Computed values

## Al₄TeSeS₂ [#42]
r2SCAN results
ρ_calc: 3.148 g/cc
average nearest-neighbor distance: 2.489 angstrom
a: 5.959 angstrom
b: 11.12 angstrom
unit-cell parameter c: 12.05 angstrom
average distance from the Al site to its first coordination shell: 3.009 angstrom

## FeCoB₂ [#74]
PBEsol results
average volume per atom: 7.7 A^3/atom

## Ga2TeSe [P3m1], -0.8% uniaxial strain along [11-20]
MACE-MPA-0+D3(BJ) (machine-learned potential) results
ΔE vs. the undeformed cell: 0.338 meV per atom
uniaxial normal stress (compression negative): -0.508 GPa

## Zr2GeSiO8 [I-4], -2.4% uniaxial strain along [001]
PBEsol results
average volume per atom: 10.0 A^3/atom

## B₂NP [#187]
PET-MAD-S 1.6+D3(BJ) (machine-learned potential) results
remark: without LO-TO splitting
top zone-centre optical mode: 1391 cm-1

## cubic perovskite LaScO₃ [#221]
GW (G0W0@PBE) results
calculated lowest direct bandgap: 3.826 eV
lab value: LaScO3 (Pnma): band gap 6.0 eV (onset of optical conductivity)

## Al₃GaN₄ [#156], under 4.5 GPa
PBE results
electron effective mass: 0.29 m_e

## NbP [#109], (001) in-plane biaxial strain of +3%, no out-of-plane cell relaxation
PBE results
average nearest-neighbor distance: 2.583 angstrom
shortest center-to-vertex distance in the P coordination polyhedron: 2.583 angstrom
maximum first-shell P–neighbour separation r_max: 2.607 angstrom